First-principles data

Li2EuGeS4 (I-42m) by BLYP (remark: in its own antiferromagnetic order) → net magnetic moment 0.00 μB per atom
KAl₃(SO₄)₂(OH)₆ (R3̄m) by vdW-DF2 → lattice constant a 7.112 Å, lattice constant c 17.674 Å [experiment: a = 6.982, c = 17.32 Å (alunite)]
D022 TiAl₃ by vdW-DF-cx → formation energy -0.40 eV per atom [experiment: formation enthalpy -0.37944 eV/atom (298 K)]
rutile TiO₂ by RPBE → isotropic shear modulus 106 GPa, isotropic Young's modulus 268 GPa, isotropic Poisson's ratio 0.265, elastic constant C11 238 GPa, elastic constant C12 144 GPa, elastic constant C13 136 GPa [experiment: shear modulus 112.4 GPa (rutile, 298 K, isotropic average), Young's modulus 290 GPa (rutile), Poisson's ratio 0.29 (rutile, isotropic polycrystalline average), C11 271.43 GPa (rutile, single crystal, 298 K), C12 177.96 GPa (rutile, single crystal, 298 K), C13 149 GPa (rutile, single crystal, 293 K)]
scheelite SrWO₄ (I4₁/a) by HSE06+D3 (remark: the highest polar mode's) → TO phonon at Γ 825 cm⁻¹
rock-salt SrS (Fm-3m), on the r2SCAN+rVV10 structure by G0W0@r²SCAN → calculated least direct gap 4.91 eV [experiment: smallest direct gap 4.83 eV (NaCl structure, 2 K, at X)]
rock-salt CeS by GGA-PBEsol → isotropic shear modulus 55.6 GPa, isotropic Young's modulus 141 GPa, isotropic Poisson's ratio 0.263, elastic constant C11 269 GPa, elastic constant C12 13.9 GPa, elastic constant C13 13.9 GPa
RbTiO(PO₄) (Pna2₁) by HSEsol → calculated least direct gap 4.93 eV [experiment: optical gap 3.35 eV (along b, polarized transmission)]
PrRu4P12 (Im-3) by r²SCAN+D4 → bulk modulus 179 GPa [experiment: bulk modulus 207 GPa (give or take 12, at room temperature, by x-ray diffraction under pressure, on a powder)]
Li2MoO3(TeO3) (P21/c) by BLYP → formation energy -1.90 eV per atom
Cs₂AgVS₄ (Fddd) by PBE+U → lattice constant a 5.888 Å, lattice constant b 14.369 Å, lattice constant c 24.860 Å [experiment: a = 5.846, b = 13.943, c = 24.241 Å (diffraction, on the paper's own axes)]
K3SmAs2S8 (C2/c) by PBE0 (remark: 4f levels left out) → calculated least direct gap 3.80 eV [experiment: band gap 2.2 eV (UV/vis/NIR spectroscopy)]
rock-salt EuS by vdW-DF2 → net magnetic moment 3.50 μB per atom [experiment: saturation moment per atom 3.44 μB (rock-salt)]
spinel CdCr₂Se₄ (Fd3̄m) by r²SCAN+D4 → volume 22.3 Å³ per atom [experiment: volume 22.07 Å³/atom (diffraction)]
L21 Ni₂TiGa by r2SCAN meta-GGA → volume 12.4 Å³ per atom [experiment: volume 12.71 Å³/atom (diffraction)]
alpha-SnSe (Pnma) by GGA-PBEsol → volume 25.9 Å³ per atom [experiment: SnSe (Fm-3m): volume 27.27 Å³/atom (diffraction)]
chalcopyrite ZnGeAs₂ (I4̄2d), r²SCAN-relaxed geometry by PBE0 → calculated least direct gap 1.61 eV [experiment: band gap 1.15 eV]
BaSn₂S₅ (Pccn) by r2SCAN meta-GGA → lattice constant a 6.712 Å, lattice constant b 10.766 Å, lattice constant c 11.604 Å [experiment: a = 6.674, b = 10.607, c = 11.394 Å (293 K, diffraction, on the paper's own axes)]
GdAg2 (I4/mmm) by PBE+D3 → formation energy -0.29 eV per atom
rock-salt MgS (Fm3̄m) by HSE06+D3 → volume 16.7 Å³ per atom [experiment: volume 17.61 Å³/atom (diffraction)]
WB₄ (P6₃/mmc) by vdW-DF-cx → formation energy -0.26 eV per atom
Th3P4-type La₃S₄ by r²SCAN+rVV10 → bulk modulus 84 GPa [experiment: bulk modulus 74 GPa]
HfGeO₄ (I4₁/a) by r2SCAN meta-GGA → formation energy -2.84 eV per atom
B2 CsI, r2SCAN+rVV10 optimized structure by r²SCAN+rVV10 with independent particles and r²SCAN+rVV10's gap → electronic permittivity 3.50 [experiment: electronic permittivity 3.03 (CsCl type)]
CeB₆ (Pm3̄m) by PBE0 → spin moment of Ce 0.98 μB [experiment: ordered moment 0.7 μB (CaB6 type, for Ce, 1.3 K)]
chromite (FeCr₂O₄) by r²SCAN+D4 (remark: in its own antiferromagnetic order) → net magnetic moment 0.00 μB per atom [experiment: saturation moment per atom 0.1143 μB (powder)]
Hg₂SO₄ (P2/c) by r²SCAN0 → volume 16.7 Å³ per atom [experiment: volume 16.61 Å³/atom (diffraction)]
V₂CAs (P6₃/mmc) by vdW-DF-cx → net magnetic moment 0.00 μB per atom
Ba₂GdInTe₅ (Cmc2₁) by r²SCAN+D4 → calculated band gap 1.09 eV
paraelectric CsH₂PO₄ by HSE06, Reuss's bound, as under hydrostatic pressure → bulk modulus 20 GPa
rock-salt HfC (Fm3̄m) by HSE06 hybrid DFT → isotropic shear modulus 202 GPa, isotropic Young's modulus 477 GPa, isotropic Poisson's ratio 0.179, elastic constant C11 533 GPa, elastic constant C12 106 GPa, elastic constant C13 106 GPa [experiment: shear modulus 179 GPa (rock salt), Young's modulus 410 GPa (reference value at or below room temperature), Poisson's ratio 0.166 (ceramic), C11 500 GPa (B1 NaCl, 298 K), C12 114 GPa (B1 NaCl, 298 K)]
MnBr2 (P-3m1) by B3LYP (remark: it relaxed far from the starting structure) → spin moment of Mn 4.55 μB [experiment: ordered moment 5 μB (trigonal, for Mn, 1.35 K)]